{"formula": "HoAl", "sg": "Pbcm", "expt.": "saturation moment per atom = 3.55 μB", "xc": "r²SCAN", "remark": "4f moments left out", "total magnetic moment per atom [Bohr magnetons per atom]": 0.0}
{"formula": "cubic SnCl2", "sg": "Fm-3m", "expt.": "SnCl2 (Pnma): band gap = 3.9 eV (300 K, diffuse reflectance)", "xc": "HSE", "computed E_g (direct) [eV]": 4.55}